{"formula": "InSn", "sg": "P4/mmm", "case": "+2% uniaxial strain along [100]", "xc": "HSE06", "remark": "doubtful: the k-mesh, or the interpolation on it, may be too coarse", "atomic volume [A^3/atom]": 27}
{"formula": "gray tin (Sn)", "case": "biaxially strained by -0.5% in the (110) plane", "xc": "LDA", "atomic volume [A^3/atom]": 34, "measured": "unstrained Sn (Fd-3m): volume = 34.19 Å³/atom (diffraction)"}
{"formula": "SnGe3Se4", "sg": "Pm", "xc": "rVV10", "atomic volume [A^3/atom]": 26}
{"formula": "intermetallic Y3CuGa2Al3", "sg": "P-62m", "xc": "MS0", "atomic volume [A^3/atom]": 20}